{"compound": "Li3CaP2", "space_group": "Immm", "method": "r²SCAN", "volume [Å³ per atom]": 17}
{"compound": "Zr2Ni6Ge", "space_group": "P-3m1", "method": "r²SCAN", "volume [Å³ per atom]": 13}
{"compound": "tetragonal Ba₂PdBi₅", "space_group": "No. 107", "method": "r2SCAN+rVV10", "volume [Å³ per atom]": 34}
{"compound": "tetragonal Ir₂CuInB", "space_group": "No. 123", "method": "r²SCAN", "volume [Å³ per atom]": 14}
{"compound": "tetragonal MnNi₅As", "space_group": "No. 123", "method": "r²SCAN", "volume [Å³ per atom]": 12}
{"compound": "tetragonal Ti₂MnCu", "space_group": "No. 123", "method": "r²SCAN", "volume [Å³ per atom]": 14}
{"compound": "rhombohedral CsMn₄S₈", "space_group": "No. 166", "method": "r2SCAN+rVV10", "volume [Å³ per atom]": 26}
{"compound": "orthorhombic Y₃Fe₂Ge₇", "space_group": "No. 65", "method": "r²SCAN", "volume [Å³ per atom]": 19}
{"compound": "tetragonal NiZnSi", "space_group": "No. 129", "method": "r²SCAN", "volume [Å³ per atom]": 13}
{"compound": "triclinic Ti₅Ta₄Nb₂", "space_group": "No. 2", "method": "r²SCAN", "volume [Å³ per atom]": 18}
{"compound": "CuTc2O8", "space_group": "P-1", "method": "r2SCAN+rVV10", "volume [Å³ per atom]": 14}
{"compound": "tetragonal Rb₂SrP₄O₁₂", "space_group": "No. 82", "method": "r²SCAN", "volume [Å³ per atom]": 16}
{"compound": "monoclinic K₂Sb₂(SO₄)F₆", "space_group": "No. 14", "method": "r²SCAN", "volume [Å³ per atom]": 16, "measured": "volume 16.34 Å³/atom (diffraction)"}
{"compound": "triclinic MgCr₃(SO₄)₃(SeO₄)₃", "space_group": "No. 1", "method": "r2SCAN+U", "volume [Å³ per atom]": 13}
{"compound": "Rh2RuIrSe8", "space_group": "P2/m", "method": "r²SCAN", "volume [Å³ per atom]": 19}
{"compound": "orthorhombic PtRuO₄", "space_group": "No. 65", "method": "r²SCAN", "volume [Å³ per atom]": 11}
{"compound": "hexagonal RhZnIn₂", "space_group": "No. 194", "method": "r²SCAN", "volume [Å³ per atom]": 18}
{"compound": "CuIr2Te4", "space_group": "Fd-3m", "method": "r²SCAN", "volume [Å³ per atom]": 24}
{"compound": "rock-salt MnTe", "space_group": "Fm-3m", "method": "r2SCAN+rVV10", "volume [Å³ per atom]": 24, "measured": "volume 26.73 Å³/atom (diffraction)"}
{"compound": "orthorhombic Sr₂Pd₄Al₃", "space_group": "No. 64", "method": "r²SCAN", "volume [Å³ per atom]": 19}
{"compound": "Ba4SnP", "space_group": "P4/mmm", "method": "r²SCAN", "volume [Å³ per atom]": 43}
{"compound": "monoclinic Mg₂Ag₃Zn₂", "space_group": "No. 12", "method": "r²SCAN", "volume [Å³ per atom]": 17}
{"compound": "orthorhombic Ni₂Pd₃Cu₃", "space_group": "No. 71", "method": "r²SCAN", "volume [Å³ per atom]": 13}
{"compound": "Ca3Au2Zn4", "space_group": "C2/m", "method": "r²SCAN", "volume [Å³ per atom]": 22}